Relaxed structures from a DFT study of Ag on Ge's site in GeSe (Pnma)

They can include metastable forms and reference structures, such as a clean host or a free molecule. Learned potentials proposed many of the starting structures, and made any amorphous part.

A periodic cell (1 Ag, 47 Ge and 48 Se atoms, charge -1), relaxed in r2SCAN+rVV10:
96
Lattice="-10.9665 0 9.0978 10.9665 0 9.0978 0 11.3908 9.0978" pbc="T T T"
Se -1.658 0.957 2.34
Ge -1.364 2.866 4.02
Se 3.821 0.967 4.457
Ge 1.341 0.964 5.024
Ge 1.351 4.796 5.043
Ge -4.16 0.955 6.285
Se 1.58 2.867 6.736
Se 1.585 6.687 6.813
Se -1.65 0.96 6.859
Se -1.64 4.769 6.857
Ge 4.075 2.871 7.308
Ge -1.374 2.864 8.556
Ge -1.368 6.659 8.573
Se -7.148 0.969 9.047
Se 3.847 0.962 9.013
Se 3.844 4.751 9.04
Se 7.118 2.84 9.144
Se -3.888 2.866 9.108
Se -3.889 6.663 9.118
Ge 1.35 0.959 9.609
Ge 1.344 4.739 9.624
Ag -9.815 0.993 9.657
Ge 1.324 8.563 9.699
Ge -4.205 0.958 10.798
Ge -4.165 4.759 10.819
Ge 6.808 4.751 10.829
Ge -4.16 8.552 10.829
Ge 6.811 0.954 10.857
Se 1.603 2.839 11.322
Se 1.592 6.601 11.343
Se -1.669 0.958 11.385
Se -9.473 2.974 11.446
Se -1.651 4.756 11.392
Se -1.659 8.547 11.408
Se 1.493 10.357 11.424
Ge 3.974 10.429 11.846
Ge -6.995 2.898 11.851
Ge 4.107 2.859 11.911
Ge 4.092 6.629 11.915
Ge -6.871 6.693 11.922
Ge -1.391 2.848 13.091
Ge -1.371 6.645 13.102
Ge -1.361 10.439 13.12
Se 3.86 0.964 13.619
Se 3.842 4.737 13.622
Se -7.109 4.797 13.626
Se 3.855 8.527 13.615
Se -7.133 8.58 13.63
Se -3.898 2.86 13.663
Se 7.081 2.865 13.687
Se -3.875 6.639 13.698
Se 7.092 6.663 13.689
Se -3.883 10.439 13.691
Ge 1.347 8.53 14.132
Ge 1.359 0.961 14.218
Ge 1.329 4.719 14.215
Ge -4.187 0.951 15.347
Ge -4.13 4.734 15.396
Ge 6.811 4.76 15.394
Ge -4.15 8.543 15.401
Ge 6.827 8.567 15.383
Se 1.577 10.448 15.835
Se -1.676 0.951 15.915
Se 1.636 2.831 15.929
Se 1.587 6.633 15.894
Se -1.61 4.73 15.972
Se -1.637 8.539 15.966
Se 9.346 8.57 15.964
Ge 4.074 10.447 16.402
Ge 4.165 2.827 16.514
Ge 4.074 6.622 16.464
Ge -6.892 6.7 16.471
Ge -6.795 10.497 16.519
Ge -1.342 2.812 17.645
Ge 9.612 10.474 17.648
Ge -1.364 6.645 17.679
Ge -1.376 10.448 17.661
Se 3.848 8.566 18.133
Se 3.841 4.75 18.204
Se -3.887 6.641 18.215
Se -7.125 8.574 18.211
Se -3.888 10.442 18.205
Se 7.105 10.458 18.239
Ge 1.351 8.579 18.718
Ge 1.326 4.76 18.805
Ge -4.168 8.547 19.915
Se 1.594 6.721 20.44
Se 1.604 10.472 20.425
Se -1.66 4.764 20.506
Se -1.651 8.553 20.484
Ge 4.108 10.458 21.018
Ge -1.368 6.666 22.196
Ge -1.392 10.457 22.186
Se -3.903 10.444 22.749
Ge 1.32 8.598 23.33
Se 1.642 10.488 25.037

A periodic cell (1 Ag, 47 Ge and 48 Se atoms, atomic moments summing to 0.7 μB), relaxed in r2SCAN+rVV10:
96
Lattice="-10.9665 0 9.0978 10.9665 0 9.0978 0 11.3908 9.0978" pbc="T T T"
Se -1.637 0.984 2.322
Ge -1.354 2.888 4.011
Se 3.843 0.999 4.404
Ge 1.367 0.994 4.979
Ge 1.382 4.807 4.986
Ge -4.137 0.982 6.274
Se 1.63 2.898 6.682
Se 1.626 6.7 6.739
Se -1.631 0.99 6.844
Se -1.626 4.794 6.846
Ge 4.126 2.9 7.277
Ge -1.35 2.894 8.538
Ge -1.338 6.688 8.552
Se -7.178 0.992 8.999
Se 3.862 0.996 8.975
Se 3.856 4.784 8.991
Se -3.856 2.884 9.115
Se 7.14 2.88 9.129
Se -3.854 6.685 9.106
Ge 1.367 1.002 9.584
Ge 1.36 4.768 9.588
Ag -9.813 0.963 9.672
Ge 1.33 8.568 9.666
Ge -4.151 0.992 10.821
Ge 6.835 0.982 10.832
Ge -4.152 4.785 10.808
Ge 6.828 4.784 10.817
Ge -4.139 8.575 10.806
Se 1.645 2.88 11.289
Se 1.637 6.623 11.308
Se -1.63 0.989 11.394
Se -9.431 3.011 11.365
Se -1.639 4.784 11.387
Se -1.641 8.574 11.396
Se 1.55 10.35 11.398
Ge -6.954 2.927 11.804
Ge 4.031 10.456 11.813
Ge 4.147 2.898 11.88
Ge -6.834 6.727 11.868
Ge 4.136 6.66 11.88
Ge -1.356 2.888 13.092
Ge -1.348 6.675 13.089
Ge -1.339 10.466 13.103
Se 3.858 1.001 13.58
Se -7.089 4.825 13.565
Se 3.846 4.772 13.586
Se -7.115 8.612 13.576
Se 3.891 8.561 13.576
Se -3.862 2.895 13.661
Se 7.099 2.89 13.677
Se -3.849 6.677 13.694
Se 7.122 6.694 13.683
Se -3.855 10.469 13.676
Ge 1.388 8.575 14.08
Ge 1.364 1.004 14.174
Ge 1.344 4.773 14.185
Ge -4.16 0.989 15.341
Ge -4.121 4.77 15.385
Ge 6.827 4.784 15.381
Ge -4.137 8.582 15.387
Ge 6.847 8.597 15.38
Se 1.62 6.686 15.848
Se 1.626 10.485 15.782
Se -1.656 0.997 15.914
Se 1.658 2.87 15.881
Se -1.606 4.776 15.965
Se -1.631 8.581 15.954
Se 9.363 8.6 15.955
Ge -6.851 6.724 16.427
Ge 4.11 6.664 16.422
Ge 4.121 10.489 16.372
Ge 4.173 2.856 16.474
Ge -6.798 10.522 16.47
Ge -1.323 2.869 17.643
Ge -1.343 10.484 17.641
Ge 9.645 10.514 17.63
Ge -1.341 6.69 17.662
Se 3.847 4.784 18.146
Se -7.121 8.6 18.15
Se 3.859 8.605 18.089
Se -3.853 6.682 18.217
Se -3.85 10.488 18.22
Se 7.142 10.486 18.223
Ge 1.33 4.815 18.749
Ge 1.363 8.626 18.692
Ge -4.152 8.584 19.912
Se 1.63 6.759 20.397
Se 1.647 10.516 20.392
Se -1.64 4.791 20.5
Se -1.64 8.585 20.491
Ge 4.149 10.505 20.976
Ge -1.346 6.689 22.194
Ge -1.346 10.484 22.189
Se -3.853 10.477 22.755
Ge 1.351 8.615 23.269
Se 1.654 10.512 24.972

The host's own cell (GeSe), relaxed in HSE06 with the lattice held:
{"group": "Pnma", "cell": {"a": 10.967, "b": 3.797, "c": 4.549}, "sites": [["Ge", "4c", 0.1241, 0.25, 0.8805], ["Se", "4c", 0.1488, 0.75, 0.5075]]}

A periodic cell (1 Ag, 23 Ge and 24 Se atoms, net moment 1 μB), relaxed in HSE06:
48
Lattice="0 -3.7969 -9.0978 0 -11.3908 0 -10.9665 0 -4.5489" pbc="T T T"
Ge -9.669 -10.42 -12.996
Ge -9.726 -6.616 -12.987
Ag -10.294 -14.21 -12.902
Se -9.235 -8.507 -11.383
Se -9.327 -12.192 -11.301
Se -9.351 -4.822 -11.313
Ge -6.881 -4.659 -10.958
Ge -6.873 -12.248 -10.916
Ge -6.733 -8.455 -10.843
Se -7.116 -2.781 -9.251
Se -7.035 -10.354 -9.164
Se -7 -6.547 -9.181
Se -3.647 -4.821 -9.064
Se -3.688 -12.417 -9.04
Se -3.715 -8.612 -9.044
Ge -9.504 -10.377 -8.744
Ge -9.465 -6.577 -8.744
Ge -9.558 -2.801 -8.706
Ge -4.133 -10.525 -7.388
Ge -4.115 -6.718 -7.396
Ge -4.145 -2.95 -7.416
Se -9.272 -12.29 -7.07
Se -9.264 -8.468 -7.031
Se -9.271 -4.698 -7.031
Se -1.706 -10.468 -6.668
Se -1.68 -6.688 -6.69
Se -1.733 -2.878 -6.638
Ge -6.867 -4.683 -6.254
Ge -6.893 -12.198 -6.194
Ge -6.881 -8.563 -6.195
Ge -1.391 -12.35 -4.983
Ge -1.401 -8.574 -4.977
Ge -1.324 -4.799 -5.005
Se -7.574 -10.4 -4.618
Se -7.228 -6.591 -4.594
Se -7.287 -2.772 -4.62
Se -3.868 -12.419 -4.479
Se -3.882 -8.587 -4.48
Se -3.777 -4.799 -4.417
Ge -4.21 -10.513 -2.813
Ge -4.135 -6.725 -2.756
Ge -4.088 -2.905 -2.741
Se -1.716 -10.473 -2.335
Se -1.633 -6.7 -2.176
Se -1.577 -2.881 -2.205
Ge -1.244 -8.655 -0.617
Ge -1.2 -0.911 -0.646
Ge -1.229 -4.786 -0.509

A periodic cell (1 Ag, 23 Ge and 24 Se atoms, charge -1), relaxed in HSE06:
48
Lattice="0 -3.7969 -9.0978 0 -11.3908 0 -10.9665 0 -4.5489" pbc="T T T"
Ag -10.309 -14.18 -12.978
Ge -9.612 -10.414 -13.008
Ge -9.645 -6.589 -13.02
Se -9.233 -8.488 -11.401
Se -9.346 -4.788 -11.353
Se -9.359 -12.185 -11.302
Ge -6.91 -12.249 -10.902
Ge -6.895 -4.683 -10.942
Ge -6.748 -8.465 -10.804
Ge -1.215 -8.579 -9.601
Se -7.117 -2.798 -9.244
Se -7.044 -10.366 -9.131
Se -7.013 -6.57 -9.143
Se -3.636 -4.82 -9.073
Se -3.712 -12.413 -9.033
Se -3.706 -8.608 -9.037
Ge -9.529 -10.38 -8.709
Ge -9.498 -6.59 -8.712
Ge -9.564 -2.821 -8.692
Ge -4.126 -10.515 -7.372
Ge -4.091 -6.708 -7.388
Ge -4.149 -2.959 -7.415
Se -9.281 -12.315 -7.047
Se -9.281 -8.467 -6.983
Se -9.273 -4.703 -6.991
Se -1.679 -10.487 -6.682
Se -1.64 -6.703 -6.707
Se -1.72 -2.889 -6.64
Ge -6.865 -4.677 -6.259
Ge -6.879 -12.173 -6.237
Ge -6.881 -8.547 -6.247
Ge -1.368 -12.365 -4.99
Ge -1.363 -8.594 -4.994
Ge -1.272 -4.816 -5.028
Se -7.554 -10.383 -4.655
Se -7.187 -6.587 -4.596
Se -7.225 -2.759 -4.624
Se -3.856 -12.433 -4.495
Se -3.856 -8.579 -4.506
Se -3.738 -4.812 -4.421
Ge -4.247 -10.513 -2.855
Ge -4.124 -6.729 -2.766
Ge -4.084 -2.919 -2.75
Se -1.745 -10.47 -2.333
Se -1.616 -6.704 -2.169
Se -1.567 -2.879 -2.202
Ge -1.271 -8.661 -0.607
Ge -1.192 -0.903 -0.649

A periodic cell (1 Ag, 23 Ge and 24 Se atoms, charge -2, net moment 1 μB), relaxed in HSE06:
48
Lattice="0 -3.7969 -9.0978 0 -11.3908 0 -10.9665 0 -4.5489" pbc="T T T"
Ge -9.649 -10.421 -12.988
Ge -9.654 -6.591 -12.991
Ag -10.346 -14.221 -12.939
Se -9.22 -8.497 -11.38
Se -9.359 -12.207 -11.291
Se -9.311 -4.794 -11.317
Ge -6.908 -12.261 -10.9
Ge -6.863 -4.695 -10.925
Ge -6.729 -8.486 -10.788
Se -7.11 -2.804 -9.232
Se -7.051 -10.386 -9.118
Se -3.684 -8.6 -9.061
Se -7.013 -6.585 -9.134
Se -3.574 -12.444 -9.033
Se -3.509 -4.759 -9.032
Ge -9.547 -10.391 -8.719
Ge -9.507 -6.598 -8.739
Ge -9.574 -2.815 -8.703
Ge -4.046 -10.536 -7.411
Ge -4.01 -6.67 -7.397
Ge -4.103 -2.924 -7.389
Se -9.308 -12.31 -7.042
Se -9.304 -8.479 -6.994
Se -9.306 -4.708 -7.004
Se -1.64 -10.485 -6.669
Se -1.614 -6.682 -6.64
Se -1.723 -2.906 -6.524
Ge -6.883 -4.682 -6.281
Ge -6.885 -12.173 -6.23
Ge -6.893 -8.555 -6.248
Ge -1.406 -8.582 -4.966
Ge -1.407 -12.367 -4.935
Ge -1.431 -4.818 -4.799
Se -7.54 -10.385 -4.644
Se -7.232 -6.59 -4.614
Se -7.236 -2.772 -4.628
Se -3.898 -12.383 -4.491
Se -3.902 -8.594 -4.503
Se -3.931 -4.832 -4.506
Ge -4.217 -10.496 -2.809
Ge -4.166 -6.721 -2.789
Ge -4.135 -2.924 -2.805
Se -1.689 -10.452 -2.374
Se -1.672 -6.685 -2.324
Se -1.651 -2.893 -2.342
Ge -1.249 -4.779 -0.697
Ge -1.104 -8.742 -0.616
Ge -1.035 -0.757 -0.633

The host's own cell (GeSe), relaxed in DD-RSH-CAM with the lattice held:
{"group": "Pnma", "cell": {"a": 10.967, "b": 3.797, "c": 4.549}, "sites": [["Ge", "4c", 0.1232, 0.25, 0.879], ["Se", "4c", 0.1486, 0.75, 0.505]]}

A periodic cell (1 Ag, 23 Ge and 24 Se atoms, net moment 1 μB), relaxed in DD-RSH-CAM:
48
Lattice="0 -3.7969 -9.0978 0 -11.3908 0 -10.9665 0 -4.5489" pbc="T T T"
Ge -9.677 -10.43 -12.982
Ge -9.733 -6.617 -12.975
Ag -10.28 -14.211 -12.924
Se -9.226 -8.511 -11.369
Se -9.318 -12.201 -11.283
Se -9.34 -4.823 -11.297
Ge -6.863 -4.664 -10.959
Ge -6.857 -12.244 -10.913
Ge -6.714 -8.454 -10.842
Se -7.11 -2.786 -9.252
Se -7.027 -10.35 -9.159
Se -6.994 -6.545 -9.179
Se -3.662 -4.824 -9.069
Se -3.705 -12.418 -9.036
Se -3.721 -8.613 -9.039
Ge -9.508 -10.378 -8.743
Ge -9.469 -6.582 -8.74
Ge -9.558 -2.799 -8.695
Ge -4.15 -10.525 -7.38
Ge -4.134 -6.72 -7.393
Ge -4.172 -2.953 -7.407
Se -9.267 -12.283 -7.058
Se -9.259 -8.473 -7.019
Se -9.276 -4.704 -7.02
Se -1.7 -10.469 -6.684
Se -1.68 -6.686 -6.7
Se -1.746 -2.872 -6.645
Ge -6.858 -4.684 -6.256
Ge -6.861 -12.207 -6.203
Ge -6.854 -8.555 -6.201
Ge -1.386 -12.349 -4.989
Ge -1.394 -8.576 -4.988
Ge -1.318 -4.789 -5.015
Se -7.524 -10.402 -4.628
Se -7.234 -6.589 -4.592
Se -7.289 -2.777 -4.62
Se -3.87 -12.416 -4.476
Se -3.88 -8.573 -4.48
Se -3.777 -4.81 -4.417
Ge -4.233 -10.504 -2.818
Ge -4.161 -6.722 -2.747
Ge -4.102 -2.909 -2.745
Se -1.73 -10.475 -2.346
Se -1.643 -6.696 -2.195
Se -1.583 -2.873 -2.214
Ge -1.259 -8.644 -0.628
Ge -1.214 -0.916 -0.645
Ge -1.23 -4.785 -0.516

A periodic cell (1 Ag, 23 Ge and 24 Se atoms, charge -1), relaxed in DD-RSH-CAM:
48
Lattice="0 -3.7969 -9.0978 0 -11.3908 0 -10.9665 0 -4.5489" pbc="T T T"
Ag -10.273 -14.179 -12.995
Ge -9.62 -10.419 -13.002
Ge -9.654 -6.594 -13.014
Se -9.228 -8.493 -11.387
Se -9.356 -12.184 -11.284
Se -9.34 -4.794 -11.336
Ge -6.9 -12.251 -10.895
Ge -6.878 -4.688 -10.942
Ge -6.731 -8.465 -10.802
Se -7.115 -2.809 -9.239
Se -7.042 -10.366 -9.124
Se -7.011 -6.566 -9.14
Se -3.646 -4.822 -9.074
Se -3.724 -12.411 -9.03
Se -3.71 -8.607 -9.037
Ge -9.535 -10.386 -8.703
Ge -9.502 -6.598 -8.703
Ge -9.569 -2.816 -8.684
Ge -4.141 -10.512 -7.365
Ge -4.108 -6.713 -7.382
Ge -4.173 -2.959 -7.408
Se -9.278 -12.311 -7.029
Se -9.282 -8.48 -6.968
Se -9.28 -4.707 -6.981
Se -1.675 -10.485 -6.696
Se -1.638 -6.695 -6.722
Se -1.73 -2.885 -6.653
Ge -6.861 -8.538 -6.253
Ge -6.857 -4.683 -6.261
Ge -6.852 -12.183 -6.243
Ge -1.359 -12.364 -4.999
Ge -1.357 -8.59 -5.007
Ge -1.265 -4.807 -5.036
Se -7.498 -10.384 -4.659
Se -7.185 -6.588 -4.587
Se -7.227 -2.765 -4.623
Se -3.856 -12.427 -4.498
Se -3.856 -8.567 -4.508
Se -3.74 -4.819 -4.423
Ge -4.27 -10.506 -2.864
Ge -4.147 -6.727 -2.762
Ge -4.094 -2.919 -2.758
Se -1.76 -10.469 -2.349
Se -1.623 -6.701 -2.185
Se -1.569 -2.871 -2.209
Ge -1.208 -0.904 -0.652
Ge -1.286 -8.65 -0.619
Ge -1.214 -4.779 -0.507

A periodic cell (1 Ag, 23 Ge and 24 Se atoms, charge -2, net moment 1 μB), relaxed in DD-RSH-CAM:
48
Lattice="0 -3.7969 -9.0978 0 -11.3908 0 -10.9665 0 -4.5489" pbc="T T T"
Ge -9.658 -10.426 -12.98
Ge -9.663 -6.588 -12.984
Ag -10.329 -14.22 -12.947
Se -9.22 -8.497 -11.375
Se -9.351 -12.206 -11.272
Se -9.3 -4.795 -11.303
Ge -6.893 -12.256 -10.891
Ge -6.845 -4.699 -10.919
Ge -6.715 -8.487 -10.787
Se -7.104 -2.805 -9.227
Se -7.045 -10.383 -9.106
Se -3.681 -8.6 -9.064
Se -7.006 -6.588 -9.127
Se -3.59 -12.442 -9.042
Se -3.523 -4.766 -9.041
Ge -9.552 -10.391 -8.72
Ge -9.512 -6.597 -8.741
Ge -9.58 -2.814 -8.702
Ge -4.058 -10.537 -7.41
Ge -4.021 -6.672 -7.395
Ge -4.119 -2.926 -7.394
Se -9.307 -12.307 -7.036
Se -9.303 -8.479 -6.988
Se -9.309 -4.709 -6.999
Se -1.638 -10.486 -6.675
Se -1.612 -6.683 -6.646
Se -1.729 -2.906 -6.532
Ge -6.872 -4.682 -6.283
Ge -6.868 -12.175 -6.233
Ge -6.877 -8.548 -6.248
Ge -1.399 -8.584 -4.965
Ge -1.402 -12.368 -4.936
Ge -1.423 -4.818 -4.803
Se -7.506 -10.384 -4.637
Se -7.233 -6.588 -4.609
Se -7.235 -2.771 -4.627
Se -3.904 -12.385 -4.5
Se -3.907 -8.589 -4.506
Se -3.932 -4.832 -4.51
Ge -4.24 -10.497 -2.814
Ge -4.184 -6.72 -2.789
Ge -4.152 -2.924 -2.808
Se -1.699 -10.454 -2.38
Se -1.674 -6.686 -2.326
Se -1.651 -2.888 -2.347
Ge -1.235 -4.777 -0.692
Ge -1.118 -8.722 -0.629
Ge -1.048 -0.781 -0.647

A periodic cell (1 Ag, 23 Ge and 24 Se atoms, charge -1), relaxed in r2SCAN+rVV10:
48
Lattice="0 -3.7969 -9.0978 0 -11.3908 0 -10.9665 0 -4.5489" pbc="T T T"
Ag -10.256 -14.182 -13.025
Ge -9.615 -10.416 -13.013
Ge -9.646 -6.592 -13.035
Se -9.226 -8.486 -11.397
Se -9.352 -4.776 -11.37
Se -9.361 -12.21 -11.319
Ge -6.902 -12.26 -10.913
Ge -6.888 -4.683 -10.945
Ge -6.728 -8.468 -10.815
Ge -1.221 -8.576 -9.596
Se -7.109 -2.8 -9.238
Se -7.049 -10.371 -9.139
Se -7.017 -6.573 -9.149
Se -3.66 -4.806 -9.061
Se -3.723 -12.42 -9.018
Se -3.714 -8.604 -9.018
Ge -9.54 -10.394 -8.698
Ge -9.506 -6.598 -8.694
Ge -9.56 -2.821 -8.671
Ge -4.14 -10.519 -7.359
Ge -4.108 -6.7 -7.373
Ge -4.17 -2.954 -7.385
Se -9.282 -12.311 -7.01
Se -9.288 -8.486 -6.954
Se -9.279 -4.713 -6.962
Se -1.675 -10.482 -6.702
Se -1.637 -6.688 -6.727
Se -1.706 -2.889 -6.674
Ge -6.862 -8.542 -6.258
Ge -6.85 -4.681 -6.276
Ge -6.85 -12.189 -6.247
Ge -1.369 -12.368 -5.011
Ge -1.359 -8.585 -5.011
Ge -1.281 -4.801 -5.036
Se -7.511 -10.386 -4.664
Se -7.182 -6.583 -4.604
Se -7.212 -2.773 -4.629
Se -3.859 -12.428 -4.495
Se -3.858 -8.575 -4.508
Se -3.758 -4.81 -4.42
Ge -4.271 -10.509 -2.859
Ge -4.136 -6.727 -2.766
Ge -4.096 -2.913 -2.752
Se -1.753 -10.462 -2.329
Se -1.615 -6.712 -2.171
Se -1.572 -2.863 -2.193
Ge -1.267 -8.662 -0.584
Ge -1.206 -0.885 -0.618
